Computed values

formula & space group & case & functional & remark & result & experiment \\
\hline
Sc$_{5}$Si$_{3}$ & P6$_{3}$/mcm, no. 193 & - & PBE & - & atomic volume 19.7 Å^3/atom & - \\
Hf$_{2}$IPSn$_{2}$ & P4mm, no. 99 & - & PBEsol & - & formation energy from the elements -0.41 eV atom⁻¹ & - \\
Mg$_{3}$Mn$_{4}$O$_{7}$ & Immm, no. 71 & ε$_{biax}$ = -3.6% in the (100) plane, all other strains zero & PBEsol & - & mean distance to the closest neighbouring atom 2.054 Å; shortest Mg nearest-neighbour distance 2.053 Å; maximum first-shell bond length around magnesium 2.135 Å & - \\
gamma′-AlCu$_{3}$ & - & (001)-plane biaxial strain: -3% & LDA & - & theoretical E$_{gap}$ 0.00 eV & - \\
B2 CoHf & Pm$\bar{3}$m, no. 221 & - & PW91 & - & atomic volume 15.8 Å^3/atom & volume = 15.84 Å³/atom (diffraction) \\
ordered Zr$_{0.8}$Hf$_{0.2}$O$_{2}$ & Immm, no. 71 & pressurized to 12 GPa & PET-OMAD-S (machine-learned potential) & - & atomic volume 10.3 Å^3/atom & - \\
AlGaN2 & P4/mmm & +0.5% uniaxial strain along [110] & PBEsol & - & atomic volume 8.9 Å^3/atom & - \\
MnFePtNi9 & P4mm & - & r2SCAN & doubtful: it includes the strain energy of another functional's geometry & formation energy from the elements -0.13 eV atom⁻¹ & - \\
ordered Mg$_{0.5}$Zn$_{0.5}$SnO$_{3}$ & R3, no. 146 & (0001)-plane biaxial strain: -1% & PBEsol & - & atomic volume 11.3 Å^3/atom & - \\
MgPb2Sn3S6 & P4/mmm & - & LAK & doubtful: the gap is so narrow that the bands may be crossed or inverted & theoretical lowest direct bandgap 0.098 eV & - \\
NRhRu$_{3}$ & Pm$\bar{3}$m, no. 221 & - & LDA & - & min. optical phonon freq. at Γ (imag. as negative) -173.6 1/cm & - \\
alpha-quartz O$_{2}$Si & - & pressurized to 3 GPa & SevenNet-l3i5 (machine-learned potential) & - & atomic volume 12.4 Å^3/atom & O2Si (P3221) at ambient pressure: volume = 12.55 Å³/atom (diffraction) \\
ordered Mg$_{0.5}$Zn$_{0.5}$ZrO$_{3}$ & Cm, no. 8 & - & r2SCAN & doubtful & harmonic mean of the directional hole effective masses 4.630 m0 & - \\
2H-S$_{2}$W & - & - & optB88-vdW & - & incompressibility 62 GPa & bulk modulus = 61 GPa \\
CdCuSSe & P3m1, no. 156 & pressurized to 4 GPa & r2SCAN & - & atomic volume 21.0 Å^3/atom & - \\
fcc Mg & - & - & PBEsol+D3(BJ) & - & atomic volume 21.5 Å^3/atom & Mg (P63/mmc): volume = 23.24 Å³/atom (diffraction) \\
GeO$_{6}$Si$_{2}$ & C2, no. 5 & - & PBE+D3(BJ) & - & theoretical E$_{gap}$ 4.60 eV & - \\
Al$_{2}$Ni & I4/mmm, no. 139 & - & RPBE & - & density of electronic states g(E) within roughly 0.2 eV on either side of the Fermi level 0.271 states/eV per atom; avg. Fermi velocity v$_{F}$ 7.906 10⁵ m/s & - \\
BiInS$_{3}$ & - & two-dimensional crystal & PBE & - & ionization potential (IP) 6.49 eV & - \\
D019 Ti3Ga & P63/mmc & +1.5% uniaxial strain along [11-20] & PBEsol & - & min. optical phonon freq. at Γ (imag. as negative) 130.6 1/cm & - \\
C$_{2}$CoFeO$_{6}$ & R$\bar{3}$, no. 148 & (0001)-plane biaxial strain: -2.4% & LDA & - & density of electronic states g(E) within roughly 0.2 eV on either side of the Fermi level 0.836 states/eV per atom; spin polarization around the Fermi energy -94.29 %; largest local magnetic moment (spin contribution) 3.613 μB; E(ε) − E(0) 9.507 meV per atom; mean in-plane stress σ$_{∥}$ (positive = tensile) -7.138 GPa & - \\
PtAg3 & Pm-3m & +2.25% biaxial strain in the (001) plane & PBEsol & - & density of electronic states g(E) within roughly 0.2 eV on either side of the Fermi level 0.323 states/eV per atom; avg. Fermi velocity v$_{F}$ 8.670 10⁵ m/s; E(ε) − E(0) 5.186 meV per atom; mean in-plane stress σ$_{∥}$ (positive = tensile) 1.949 GPa & - \\
ordered MnZr$_{0.5}$Ti$_{0.5}$O$_{3}$ & R3, no. 146 & (0001)-plane biaxial strain: -1.5% & revPBE & doubtful: it includes the strain energy of another functional's geometry & E(ε) − E(0) 26.16 meV per atom & - \\
N$_{2}$OZr$_{2}$ & I4/mmm, no. 139 & - & PBEsol & - & atomic volume 17.6 Å^3/atom & - \\